monoclinic hafnium orthosilicate (space group C2), at 3 GPa
functional: PET-MAD-S 1.6 (machine-learned potential)
average volume per atom: 14 Å3/atom
experiment: HfSiO4 (I41/amd) at ambient pressure: volume 10.73 Å³/atom (diffraction)

monoclinic ordered Sn0.75Ge0.25O (space group C2/m), at 3 GPa
functional: rev-vdW-DF2
hole effective mass (harmonic mean over directions): 1.359 mₑ

orthorhombic GaB2N2P (space group Imm2)
functional: PET-OMAD-S (machine-learned potential)
remark: doubtful: it relaxed to a cell whose proportions differ from the given one's by over 8%
E_form: -0.6 eV/atom

orthorhombic Pt3Fe (space group Cmmm), +1.5% biaxial strain in the (001) plane
functional: DFT (PBE)
density of states within about 0.2 eV of the Fermi energy: 0.962 states/eV per atom
spin polarization near EF: -32.83 %
largest atomic spin magnetic moment: 3.270 Bohr magnetons
experiment: unstrained Pt3Fe (Pm-3m): ordered moment 3.3 μB (for Fe)

cubic chromium disulfide (space group Fd-3m), -1.5% biaxial strain in the (001) plane
functional: DFT (PBEsol)
magnetic moment per atom: 0.7 μ_B/atom

cubic trinickel aluminide (space group Fm-3m)
functional: MACE-MPA-0 (machine-learned potential)
frequency of the lowest Γ-point optical mode (negative values denote imaginary frequencies): 173.8 1/cm

monoclinic HfZrTiSiO8 (space group P2)
functional: DFT (PBEsol)
average volume per atom: 12 Å3/atom

TiLi (space group P4/nmm)
functional: DFT (PBE)
density of states within about 0.2 eV of the Fermi energy: 0.869 states/eV per atom

CuPt-ordered GaAs0.5Sb0.5, -0.75% biaxial strain in the (0001) plane
functional: DFT (LDA)
average volume per atom: 25 Å3/atom

cubic RhCo (space group Pm-3m)
functional: DFT (r2SCAN)
average volume per atom: 13 Å3/atom

Cs2AgGaF6 (space group Fm-3m)
functional: DFT (PBEsol)
frequency of the lowest Γ-point optical mode (negative values denote imaginary frequencies): 73.11 1/cm

orthorhombic CdZn2S3 (space group Imm2), +1% biaxial strain in the (100) plane, other dimensions held
functional: HSE06@PBE
theoretical band gap: 2.5 eV

trigonal ordered Ge0.25Si0.75 (space group P3m1), -0.8% uniaxial strain along [0001]
functional: GW (G₀W₀@PBE)
theoretical direct gap Eg,dir: 1.137 eV

K2NiF4-type Ba2ZrS4, +1% biaxial strain in the (001) plane
functional: DFT (PBEsol)
perpendicular strain ε⊥ along the (001) normal: -0.541 %

tetragonal ordered AgAl0.5Ga0.5Se2 (space group I-4)
functional: PET-MAD-S 1.6 (machine-learned potential)
E_form: -0.6 eV/atom

Zn2PBr, ultrathin sheet
functional: DFT (PBEsol)
remark: doubtful
E_vac − E_VBM: 4.0 eV